tetragonal Zr2Co2Pb in No. 127 (spin-paired calculation) was studied in r2SCAN meta-GGA, where its theoretical bandgap equals 0.00 eV.

Within r2SCAN+rVV10, orthorhombic TmRhO3 in No. 62 (remark: 4f levels left out) is found to have a theoretical bandgap of 1.36 eV.

Within DD-r2SCANH with spin-orbit coupling, triclinic As16S17 in No. 1 is found to have a theoretical bandgap of 2.99 eV.

Within r2SCANh, orthorhombic SrNb2O4 in No. 57 is found to have a theoretical bandgap of 1.86 eV.

Within DFT (PBEsol), orthorhombic CaNiIn4 in No. 63 is found to have a theoretical bandgap of 0.00 eV.

Within DD-r2SCANH with spin-orbit coupling, xenotime-type scandium arsenate is found to have a theoretical bandgap of 7.33 eV.

rhombohedral GaSiTe in No. 166 was studied in HSE06 hybrid DFT, where its theoretical bandgap equals 1.10 eV.

CaIn2O4 in P21/c was studied in r2SCANh, where its theoretical bandgap equals 2.64 eV. Experimentally, CaIn2O4 (Pnma) has a band gap of 3.2 eV (powder, approximate, RuO2-loaded photocatalyst).

Within r2SCANh, monoclinic ScV2O6 in No. 8 is found to have a theoretical bandgap of 1.71 eV.

monoclinic Tb5S7 in No. 12 was studied in r2SCAN+rVV10 (remark: 4f levels left out), where its theoretical bandgap equals 0.00 eV.

Within HSE06 hybrid DFT, monoclinic ordered Ba0.5Sr0.5O2 in No. 12 is found to have a theoretical bandgap of 4.35 eV.

Within HSE06 hybrid DFT, Sr5Bi3N in I4/mcm is found to have a theoretical bandgap of 1.08 eV.

Within PBE0, YScO3 in Ibca is found to have a theoretical bandgap of 6.37 eV. Measurements on YScO3 (amorphous) find a band gap of 6.0 eV (film).

Within G0W0 with spin-orbit coupling, orthorhombic scandium niobate in No. 65 is found to have a theoretical bandgap of 3.84 eV. In experiments on ScNbO4 (monoclinic wolframite-type, P2/c), the band gap is 4.8 eV (powder, UV-vis diffuse reflectance).

trigonal Cs3LaBi2O6 in No. 164 was studied in HSE06 hybrid DFT, where its theoretical bandgap equals 4.02 eV.

Within HSE06 hybrid DFT, monoclinic ZnN4H8Cl2 in No. 12 is found to have a theoretical bandgap of 6.38 eV.

Within r2SCAN meta-GGA, tetragonal Ca4GdSe5 in No. 87 is found to have a theoretical bandgap of 0.00 eV.

Zn2Sc2O5 in R3m was studied in HSE06 hybrid DFT, where its theoretical bandgap equals 4.26 eV.

TmCu3S3 in R-3 was studied in HSE06 hybrid DFT (remark: 4f levels left out), where its theoretical bandgap equals 2.52 eV.

Na2PtSe2 in Cmc21 was studied in HSE06 hybrid DFT, where its theoretical bandgap equals 1.83 eV.

orthorhombic tetraphosphorus triselenide in No. 62 was studied in HSE06+D3, where its theoretical bandgap equals 2.10 eV.

InGaAsP in I212121 was studied in HSE06 hybrid DFT, where its theoretical bandgap equals 1.41 eV.

NaDyO2 in I41/amd was studied in r2SCAN meta-GGA (remark: 4f levels left out), where its theoretical bandgap equals 4.84 eV.

A15 trivanadium silicide in No. 223 was studied in r2SCAN meta-GGA, where its theoretical bandgap equals 0.00 eV. As measured, V3Si (Pm-3n) has a band gap of 0 eV (a metal, no gap).